With r2SCAN meta-GGA, we obtain for a neutral Ti-on-Mg antisite in geikielite (MgTiO3) in R-3 (40-atom cell) a total magnetic moment per cell of 2 μ_B and a highest spin moment of any atom of 0.730 μ_B.

With DFT (PBEsol), we obtain for the (10-10) surface of wurtzite magnesium selenide in P6$_3$mc (14.6 Å thin film) an ionization potential of 6.24 eV.

With PET-OMat-S (machine-learned potential), we obtain for Mo$_2$Co$_2$Ni in I4/mmm a softest optical mode frequency at q = 0 (negative if unstable) of 83.73 cm-1.

With PBE+D3, we obtain for nitrogen incorporated on the oxygen sublattice (4-fold site) in InAlO$_3$ in R32 (dopant: N, 4.17%) a total magnetic moment per cell of 1 μ_B and a highest spin moment of any atom of 0.800 μ_B.

With DFT (PBE), we obtain for the (11-20) surface of Nb$_2$BP in P6$_3$/mmc (5.0 Å thin film) an average DOS within approximately ±0.2 eV of the Fermi level of 0.502 states/eV per atom.

Calculations on ordered In$_{0.8}$Al$_{0.2}$P$_{0.6}$Sb$_{0.4}$ in R3m with PET-MAD-S 1.6+D3(BJ) (machine-learned potential) yield a ΔE$_f$ of -0.28 eV/atom.

With r2SCAN meta-GGA, we obtain for the (0001) surface of ilmenite-type nickel titanate (9.0 Å thin film) (remark: not the ground state) a theoretical electronic band gap of 1.38 eV.

With DFT (PBEsol), we obtain for titanium monosulfide (TiS) in P-6m2 (remark: doubtful: it includes the strain energy of another functional's geometry) a ΔE$_f$ of -1.64 eV/atom. Experiment gives TiS (NiAs type, P63/mmc) a formation enthalpy of -271.96 kJ/mol (298 K).

Calculations on ordered In$_{0.6}$Ga$_{0.2}$Al$_{0.2}$P in R3m with GFN1-xTB (tight binding) yield a C$_{44}$ of 25.95 GPa, a Voigt-Reuss-Hill Poisson ratio ν$_{VRH}$ of 0.316 and an empirically estimated Vickers hardness of 4.398 GPa.

With DFT (PBE), we obtain for antimony incorporated on the magnesium sublattice in rutile magnesium fluoride in P4$_2$/mnm (1-in-8 doping, with +1.5% equibiaxial strain parallel to (001)) a theoretical maximum bandgap in the neighbourhood of the Fermi energy of 3.370 eV and a theoretical HOMO-LUMO energy gap ΔE$_{HL}$ of 0.779 eV. Measurements on undoped MgF2 (P42/mnm) find a band gap of 12.4 eV (reflectance).

Calculations on the (001) surface of Nb5CN4 in I4/m (6.6 Å film) with DFT (PBE) yield a work function φ of 3.22 eV.

With HSE06 hybrid DFT, we obtain for a neutral Se vacancy (next to 6 Sb) in BiSb3Se3Te3 in Cm (30-atom cell) a theoretical maximum bandgap in the neighbourhood of the Fermi energy of 0.531 eV and a theoretical HOMO-LUMO energy gap ΔE$_{HL}$ of 0.531 eV.

With DFT (PBEsol), we obtain for B$_2$Te$_5$ in I4/m a theoretical E$_g$^dir of 0.897 eV.

With PET-OMAD-S+D3(BJ) (machine-learned potential), we obtain for ordered Hf$_{0.25}$Zr$_{0.75}$SiSe in I4mm a volume per atom of 17.2 A^3/atom.

Calculations on the (11-20) surface of BeGePAs in R3m (3.8 Å thin film) with DFT (PBE) yield a theoretical E$_g$^dir of 1.435 eV.

Calculations on the (010) surface of CoNiGeSi in P2$_1$/m (8.1 Å thin film) with MACE-MPA-0 (machine-learned potential) yield a γ$_{surf}$ of 1.70 J m⁻².